With r2SCANh, we obtain for wulfenite (PbMoO4) (I41/a) (remark: the highest of several in any direction) a ν_LO(Γ) of 913 1/cm.
With r2SCAN+rVV10, we obtain for rock-salt NbC (Fm-3m) (remark: the same as its TO mode, since it is a metal in this method) a ν_LO(Γ) of 519 1/cm.
In the lab, NdPO4 (P21/c) shows a formation enthalpy of -3.394 eV/atom (monazite, powder, 298.15 K, high temperature drop solution calorimetry). With r2SCAN0, we obtain for NdPO4 (P21/c) a formation energy from the elements of -3.36 eV/atom.
Experimentally, HfN (Fm-3m) has a bulk modulus of 260 GPa. With vdW-DF2, we obtain for rock salt HfN a K_0 of 240 GPa.
With PBE+D3, we obtain for Fe₂GeO₄ (Fd3̄m) (remark: D3 may have made this false; in its own antiferromagnetic order) a magnetization M of 0.00 μ_B/atom.
Calculations on delafossite CrO₂Pd with r2SCAN0 yield a K_0 of 205 GPa.
With DFT-r2SCAN, we obtain for C15 Co₂Ta a m_spin(Co) of 1.52 μB.
In the lab, CoSb3 (Im-3) shows a shear modulus of 57 GPa (skutterudite, 298 K, 95% dense), a Young's modulus of 148 GPa (skutterudite, 298 K, 99% dense) and a Poisson's ratio of 0.2 (skutterudite, 298 K, 99% dense). With DFT-PBEsol, we obtain for skutterudite CoSb₃ an isotropic shear modulus of 63.4 GPa, an orientation-averaged Young's modulus of 156 GPa, an effective isotropic Poisson ratio of 0.232, a c11 of 205 GPa, a c12 of 42.9 GPa and a c13 of 42.9 GPa.
In experiments on Na2O3S (P-3), the formation enthalpy is -260.6 kcal/mol (hexagonal). Calculations on Na₂O₃S (P3̄) with HSEsol yield a formation energy from the elements of -1.78 eV/atom.
When LaSi2 (I41/amd) is measured, the band gap is 0 eV (a metal, no gap). Calculations on alpha-ThSi2-type LaSi₂ (I4₁/amd) with DFT-HSE06 yield a theoretical bandgap of 0.00 eV.
Measurements on Ni2OTi4 (Fd-3m) find a = 11.328 Å (X-ray and neutron powder diffraction). Calculations on Ni₂OTi₄ (Fd3̄m) with optB86b-vdW yield a unit-cell edge length a of 11.241 Å.
Calculations on FePS₃ (C2/m) with DFT-PBE yield a formation energy from the elements of -0.26 eV/atom.
With PBE+D3, we obtain for FeNbSb half-Heusler a m_spin(Nb) of 0.00 μB and a m_spin(Fe) of 0.00 μB.
In experiments on GeO4Zn2 (R-3), a = 14.233, c = 9.526 Å (undoped, XRD Rietveld refinement). Calculations on GeO₄Zn₂ (R3̄) with DFT-PBE yield a unit-cell edge length a of 14.454 Å.
Calculations on cubic perovskite F₃KMn with rVV10 yield a formation energy from the elements of -2.70 eV/atom.
When C2MgNa2O6 (R-3) is measured, the volume is 10.52 Å³/atom (diffraction). With B3LYP, we obtain for eitelite C₂MgNa₂O₆ a volume of 10.7 Å^3/atom.
As measured, Ba3Se9Ta2 (P21/c) has a band gap of 1.6 eV (monoclinic Ba3TM2Se9 type, powder, 298 K, UV-vis diffuse reflectance). With G0W0@r2SCAN, we obtain for Ba₃Se₉Ta₂ (P2₁/c) (cell and ions relaxed in r2SCAN+rVV10) a theoretical minimum direct band gap of 2.30 eV.
With DFT (LDA), we obtain for CInTi₂ (P6₃/mmc) (remark: the same as without the splitting, since it is a metal in LDA) an ω_max(Γ) with LO-TO splitting of 665 1/cm.
In experiments on BiCu3S3 (P212121), the highest zone-centre phonon is 331 cm⁻¹ (film, Raman). Calculations on BiCu₃S₃ (P2₁2₁2₁) with BEEF-vdW (remark: without LO-TO splitting) yield a maximum zone-center phonon frequency (no LO-TO splitting) of 317 1/cm.
In experiments on B4U (P4/mbm), the formation enthalpy is -245.6 kJ/mol (tetragonal, 298 K). With DFT-PBE, we obtain for B₄U (P4/mbm) a formation energy from the elements of -0.51 eV/atom.
With DFT-r2SCAN, we obtain for Ga₃O₁₄Si₂Sr₃Ta (P321) (remark: of the electrons alone, at long wavelengths) an index of refraction of 1.79 and a Δn of 0.0580.
As measured, MnO4W (P2/c) has a volume of 11.50 Å³/atom (diffraction). Calculations on hübnerite (MnO₄W) with PET-OMATPES (a learned potential that was trained on r2SCAN), at its own relaxed structure and not DFT's yield a volume of 11.4 Å^3/atom.
As measured, C2Ce (I4/mmm) has a volume of 16.21 Å³/atom (diffraction). Calculations on tetragonal C₂Ce with rev-vdW-DF2 yield a volume of 14.8 Å^3/atom.
With MS2, we obtain for szomolnokite (FeSO₄·H₂O) a c33 of 64.7 GPa, a c44 of 22.7 GPa and a c66 of 29.7 GPa.
Calculations on YNiAl (P-62m) with PET-OMATPES (a learned potential that was trained on r2SCAN), at its own relaxed structure and not DFT's yield a formation energy from the elements of -0.59 eV/atom.
As measured, La3S4 (I-43d) has a = 8.724 Å (single crystal, 300 K). With revPBE+D3, we obtain for Th3P4-type La₃S₄ a unit-cell edge length a of 8.602 Å.
Measurements on NiSO4·H2O (C2/c) find a volume of 9.50 Å³/atom (diffraction). Calculations on dwornikite (NiSO₄·H₂O) with DFT (LDA) yield a volume of 8.9 Å^3/atom.
With DFT-HSE06, we obtain for filled skutterudite Fe₄LaSb₁₂ a volume of 23.3 Å^3/atom.
Measurements on SZn (F-43m) find a formation enthalpy of -49.2 kcal/mol (zinc blende, 298 K). Calculations on zinc blende SZn with OFR2 yield a formation energy from the elements of -0.88 eV/atom.
Experiment gives NiS2 (Pa-3) a band gap of 0.3 eV (cubic pyrite, 300 K, optical studies). Calculations on pyrite-type NiS₂ (Pa3̄) with LAK yield a theoretical bandgap of 1.27 eV.
In experiments on Ag2O4S (Fddd), the formation enthalpy is -170.5 kcal/mol (II, 298 K). Calculations on thenardite-type Ag₂O₄S (geometry optimized with r2SCAN) with RPA yield a formation energy from the elements of -0.96 eV/atom.
Measurements on GaNdO3 (Pnma) find a Debye temperature of 514.2 K (77 K, from elastic constants, ultrasonic elastic constants). Calculations on orthorhombic perovskite GaNdO₃ with r2SCANh yield a T_Debye of 517 K.